compound, space group, case, theory, V/N [Å³/atom], experiment
ordered Sb2Se0.5Te2.5, "Cm, monoclinic", at 8 GPa, PET-OMat-S+D3(BJ) (machine-learned potential), 25.6, -
GeBi2Te4, "I-4m2, tetragonal", -, PBE, 34.0, GeBi2Te4 (R-3m): volume 29.61 Å³/atom (diffraction)
HfZrSnS6, P3m1, at 8 GPa, PBE, 19.8, -
Ag2Cu2Al, "I4mm, tetragonal", -2.4% biaxial strain in the (001) plane, SevenNet-0 (machine-learned potential), 14.9, -
cubic WO3, -, -3% uniaxial strain along [111], PBE, 13.8, unstrained WO3 (P21/c): volume 13.22 Å³/atom (diffraction)
ordered InAs0.75P0.25, "P-43m, cubic", -, GFN1-xTB (tight binding), 27.7, -
Ag3Cd, "Pnnm, orthorhombic", +0.5% biaxial strain in the (100) plane, PBEsol, 17.4, -
K2MoCl6, "Fm-3m, cubic", +2.25% biaxial strain in the (111) plane, PET-OMat-S (machine-learned potential), 29.0, unstrained K2MoCl6 (Fm-3m): volume 26.55 Å³/atom (diffraction)
W6AlSiC4, P-6m2, -1% uniaxial strain along [1-100], PBEsol, 12.1, -
ordered Sn0.5Ge0.25Si0.25, "P3m1, trigonal", +0.75% biaxial strain in the (0001) plane, PBE, 29.2, -
RbKVO3, "Cmcm, orthorhombic", -, PBE+U, 18.2, -
ScGaO3, "R32, rhombohedral", at 4 GPa, PBEsol+D3(BJ), 10.3, -
cubic SrTiO3, "Pm-3m, cubic", started as Pm-3m, LDA, 11.5, volume 11.91 Å³/atom (diffraction)
AlB3N4, "P-43m, cubic", +1.5% uniaxial strain along [111], PBE, 7.2, -
MgZnSnO4, "Imma, orthorhombic", -, PBEsol, 11.4, -
fcc Pt, -, -, SCAN, 14.8, volume 15.08 Å³/atom (diffraction)
V9Zr, "P-6m2, hexagonal", -, AM05, 14.3, -
ordered Cd0.25Zn0.75O, "Cm, monoclinic", -, r2SCAN, 12.9, -
V3Fe8CdO16, "Pmm2, orthorhombic", -, PBE+U, 11.7, -
ordered PtIn1.5Al0.5, "Cmmm, orthorhombic", -, PET-MAD-S 1.6 (machine-learned potential), 20.8, -
Ti6GaSb, "P-6m2, hexagonal", at 5 GPa, PBE, 16.5, -
Co5Ru3Si2Ge2, Pmm2, -, PBE, 12.3, -
ordered WS0.5Se1.5, "P-6m2, hexagonal", -, GFN1-xTB (tight binding), 18.3, -
Sc6NiTe2, "P-62m, hexagonal", -2.4% uniaxial strain along [11-20], PBEsol, 20.8, -
Co3NiCu2, Cm, +1% uniaxial strain along [010], PBE, 11.3, -
FePt2Ni, "Pmmm, orthorhombic", -, EAM (force field), 12.7, -
chalcopyrite-type ZnSnSb2, -, at 2 GPa, SCAN, 30.0, -
ScVAs2, "R-3m, rhombohedral", -0.8% biaxial strain in the (0001) plane, PET-OMat-S (machine-learned potential), 18.0, -
TiNbRu2, "P4/mmm, tetragonal", -, PET-MAD-S 1.6 (machine-learned potential), 15.3, -
LaB2, "P6/mmm, hexagonal", +3% biaxial strain in the (11-20) plane, PBE, 14.3, -
KAlTi2O6, "P4/mmm, tetragonal", -, r2SCAN, 11.2, -
Na2TaNbO6, P4/mmm, +1.2% uniaxial strain along [110], PET-OMat-S (machine-learned potential), 12.8, -